Within HSE06, a neutral aluminum vacancy (site 3 of 3) in tetragonal Ag₃Al₄MgSr₂ (P4̄m2, #115) (30-atom simulation cell) is found to have a density of states N(E) averaged over approximately E_F ± 0.4 eV of 0.432 states/eV per atom. Within BEEF-vdW, a neutral niobium-on-nickel antisite defect in cubic Nb₃Ni (Pm3̄n, #223) (32-atom simulation cell) is found to have a density of states N(E) averaged over approximately E_F ± 0.4 eV of 1.105 states/eV per atom. Within HSE12, a tellurium substitutional on phosphorus in rhombohedral La₈NP₃S₃ (R3̄m, #166) (1 out of 6) is found to have a density of states N(E) averaged over approximately E_F ± 0.4 eV of 0.501 states/eV per atom. Within PBEsol, a zinc substitutional on magnesium (10-fold site) in tetragonal Mg₁₂Sc (I4/mmm, #139) (2.08% Zn-doped) is found to have a density of states N(E) averaged over approximately E_F ± 0.4 eV of 0.479 states/eV per atom. A tin substitutional on indium (site 1 of 3) in monoclinic Ga₃In₃P₂Sb₄ (Cm, #8) (1 out of 9) was studied in HSE06, where its density of states N(E) averaged over approximately E_F ± 0.4 eV equals 0.100 states/eV per atom. Within WC, tetragonal Fe₄Ge₂Lu (P4₂/mnm, #136) is found to have a density of states N(E) averaged over approximately E_F ± 0.4 eV of 0.861 states/eV per atom, a spin polarisation of the electronic states near the Fermi level of -13.48 % and a highest spin moment of any atom of 1.024 μ_B. When it is measured, the ordered moment is 0.44 μB (for Fe, in the low-temperature orthorhombic phase, by neutron diffraction). An antimony substitutional on platinum in cubic Ag₃Pt (Pm3̄m, #221) (1 out of 8) was studied in r2SCAN+D3(BJ), where its density of states N(E) averaged over approximately E_F ± 0.4 eV equals 0.249 states/eV per atom. A neutral aluminum-on-gallium antisite defect in tetragonal AlCo₂GaIr₂Ti₂ (P4̄m2, #115) (32-atom simulation cell) was studied in PBEsol, where its density of states N(E) averaged over approximately E_F ± 0.4 eV equals 0.521 states/eV per atom, its spin polarisation of the electronic states near the Fermi level equals 37.71 %, its net spin magnetization integrated over the cell equals 7.974 μ_B and its highest spin moment of any atom equals 0.930 μ_B. Within PBEsol, a vanadium substitutional on platinum in hexagonal BPt₂ (P6₃/mmc, #194) (1 out of 16) (remark: doubtful) is found to have a density of states N(E) averaged over approximately E_F ± 0.4 eV of 0.547 states/eV per atom, a net spin magnetization integrated over the cell of 2.245 μ_B and a highest spin moment of any atom of 1.657 μ_B. A nickel substitutional on cobalt in tetragonal CoNbRu₅Ta (P4/mmm, #123) (1 out of 4) was studied in r²SCAN, where its density of states N(E) averaged over approximately E_F ± 0.4 eV equals 1.038 states/eV per atom. tetragonal Fe₄GaTi₃ (P4/mmm, #123) was studied in HSE06 (remark: doubtful), where its density of states N(E) averaged over approximately E_F ± 0.4 eV equals 0.257 states/eV per atom. Within HSE06, a tungsten substitutional on palladium in B2 AlPd (Pm3̄m, #221) (1 out of 16) is found to have a density of states N(E) averaged over approximately E_F ± 0.4 eV of 0.285 states/eV per atom. A titanium substitutional on niobium in trigonal C₂CrMo₂Nb (P3m1, #156) (1 out of 4) was studied in r2SCAN+SOC (remark: doubtful: the average over energy may be far from the value at the Fermi level itself, and can even change the other way), where its density of states N(E) averaged over approximately E_F ± 0.4 eV equals 0.545 states/eV per atom. MgLa4Zn (P4/mmm) was studied in r2SCAN+D3(BJ)+SOC, where its density of states N(E) averaged over approximately E_F ± 0.4 eV equals 1.126 states/eV per atom. A neutral nitrogen vacancy (next to 3 Sc and 3 Zr) in trigonal N₂Sc₃Sn₂Zr (P3m1, #156) (32-atom simulation cell) was studied in r²SCAN, where its density of states N(E) averaged over approximately E_F ± 0.4 eV equals 0.422 states/eV per atom. Pt substituting for Ru in PuRu2 (Fd-3m) (1 in 16) was studied in PBEsol (remark: doubtful), where its density of states N(E) averaged over approximately E_F ± 0.4 eV equals 2.244 states/eV per atom, its spin polarisation of the electronic states near the Fermi level equals 61.53 %, its net spin magnetization integrated over the cell equals 32.66 μ_B and its highest spin moment of any atom equals 4.601 μ_B. A germanium substitutional on aluminum (site 6 of 10) in trigonal AgAl₅ (P3m1, #156) (1 out of 40) was studied in LAK, where its density of states N(E) averaged over approximately E_F ± 0.4 eV equals 0.342 states/eV per atom. Within PBEsol, Cd substituting for Al in LaNiAl (P21/c) (1 in 8) is found to have a density of states N(E) averaged over approximately E_F ± 0.4 eV of 0.657 states/eV per atom. tetragonal AsCuGeZr (P4/nmm, #129) was studied in PBEsol, where its density of states N(E) averaged over approximately E_F ± 0.4 eV equals 0.227 states/eV per atom. Within MS-B86bl, D019 Fe₃Ge (P6₃/mmc, #194) is found to have a density of states N(E) averaged over approximately E_F ± 0.4 eV of 0.567 states/eV per atom, a spin polarisation of the electronic states near the Fermi level of -13.35 % and a highest spin moment of any atom of 2.238 μ_B. Measurements on it find an ordered moment of 2 μB (hexagonal kagome, Mn3Sn type, for Fe). Hf2Ge (P-62m) was studied in optPBE-vdW, where its density of states N(E) averaged over approximately E_F ± 0.4 eV equals 0.552 states/eV per atom. Within r²SCAN, TiVSn2S8 (P2/m) is found to have a density of states N(E) averaged over approximately E_F ± 0.4 eV of 0.275 states/eV per atom, a spin polarisation of the electronic states near the Fermi level of 57.36 % and a highest spin moment of any atom of 1.106 μ_B. Within LDA, a neutral lithium interstitial in rhombohedral O₆TaTiV₂ (R3, #146) (40-atom simulation cell) is found to have a density of states N(E) averaged over approximately E_F ± 0.4 eV of 0.549 states/eV per atom, a spin polarisation of the electronic states near the Fermi level of 29.83 %, a net spin magnetization integrated over the cell of 15.75 μ_B and a highest spin moment of any atom of 1.869 μ_B. Within PBEsol, a neutral Sc-on-Mg antisite in MgSc2Ru4Al (P4/mmm) (32-atom cell) is found to have a density of states N(E) averaged over approximately E_F ± 0.4 eV of 0.941 states/eV per atom.